crystal & symmetry & case & functional & remark & theoretical VBM–CBM gap [eV] & expt. \\
\hline
KInSe2 & I-42d & - & HSE06@PBE & - & 2.1 & KInSe2 (C2/c): band gap = 2.71 eV (film, UV/visible spectroscopy) \\
ordered In$_{0.5}$Ga$_{0.5}$P & P$\bar{4}$m2 & constrained to the InGaAs$_2$ lattice & PBE0 & - & 1.3 & unstrained In0.5Ga0.5P (alloy, F-43m): band gap = 1.9 eV (298 K, direct, random alloy (disordered Ga/In)) \\
HfTiS4 & P-3m1 & +2% biaxial strain in the (0001) plane, other dimensions held & GW (G₀W₀@PBE) & - & 1.4 & - \\
HfTiN & Cmmm & (001) in-plane biaxial strain of +1.5% & vdW-DF-C09 & - & 0.0 & - \\
2H-copper indium oxide & P6$_3$/mmc & +2.4% [11$\bar{2}$0]/[0001] shear strain & PBE0 & - & 2.3 & - \\
KPtS$_6$I & P312 & (10$\bar{1}$0) in-plane biaxial strain of +0.75% & r²SCAN & - & 0.3 & - \\
ordered In$_{0.5}$Ga$_{0.5}$Sb & P3m1 & at 6 gigapascals & rSCAN & doubtful: so small a gap may close between the k-points & 0.0 & In0.5Ga0.5Sb (alloy, F-43m) at ambient pressure: band gap = 0.34 eV \\
NiAl2O4 & Fd-3m & -1.5% uniaxial strain along [110] & GGA-PBEsol & - & 0.0 & unstrained NiAl2O4 (spinel, Fd-3m): optical gap = 3.34 eV (ceramic, 298 K, UV-Vis absorption) \\
Au3Bi2PS6 & P-3m1 & on the lattice of Ag3Bi2PS6 & GGA-PBEsol & - & 0.0 & - \\
NbMoS$_3$ & P2$_1$/m & +1.5% [001]/[010] shear strain & GGA-PBE & - & 0.0 & - \\
CuZr & Pm$\bar{3}$m & - & PW91 & - & 0.0 & - \\
InGa$_3$Se$_2$S$_2$ & P3m1 & [1$\bar{1}$00] axis strained by +3%, remaining dimensions unchanged & DFT-LDA & - & 0.6 & - \\
Li3LaBi2 & P-3m1 & +2% biaxial strain in the (0001) plane & GW (G₀W₀@PBE) & doubtful: the gap is so narrow that the bands may be crossed or inverted & 0.0 & - \\
BaSrIrO$_4$ & I4mm & (001) in-plane biaxial strain of +1.6% & GGA-PBEsol & - & 0.0 & - \\
ordered In$_{0.5}$Al$_{0.5}$P & P$\bar{4}$m2 & - & HSE06@PBE & - & 2.3 & In0.5Al0.5P (alloy, F-43m): smallest direct gap = 2.69 eV (film, 5 K) \\
CaTi$_2$SnO$_6$ & Fm$\bar{3}$m & - & TPSS & - & 1.4 & - \\